In experiments on CaO (Fm-3m), the Poisson's ratio is 0.21 (polycrystal, 298 K), the longitudinal speed of sound is 7.945 km/s (lime, polycrystal, 298 K, 98% dense, ultrasonic interferometry), the transverse speed of sound is 4.932 km/s (rock salt, 298 K, Hill average of single-crystal constants, ultrasonic pulse) and the Debye temperature is 674.9 K (rock salt, single crystal, 298 K, from elastic constants, Hill average from single-crystal constants). PBEsol gives the calcium oxide CaO a ν$_{H}$ of 0.219, a polycrystalline longitudinal elastic wave velocity v$_{l}$ of 8.072 km s⁻¹, a S-wave velocity of the polycrystalline material of 4.842 km s⁻¹ and an elastic-constant Debye temperature T$_{D}$ of 667.9 K. rSCAN predicts that β-Sn (I41/amd) has a DOS near E$_{F}$ (about ±0.4 eV) of 0.446 states/eV per atom. When CeAuGe (P63mc) is measured, the ordered moment is 1.1 μB (for Ce, neutron powder diffraction). HSE06 gives the cerium gold germanide CeAuGe (No. 186) a DOS near E$_{F}$ (about ±0.4 eV) of 0.338 states/eV per atom, a spin polarisation of the electronic states near the Fermi level of 19.29 % and a max. atomic spin moment m$_{s}$ of 0.987 μB. PBEsol predicts that Fe$_{6}$AlCd intermetallic (No. 115) (2 + 2 superlattice) has a density ρ of 7.956 g/cc, an average distance from each atom to its closest neighbor of 2.346 Å, a unit-cell parameter a of 4.625 Å, a length of lattice vector c of 9.261 Å, an average nearest-neighbor distance around Al (CN = 12) of 2.551 Å and an average nearest-neighbor distance around Cd (CN = 12) of 2.625 Å.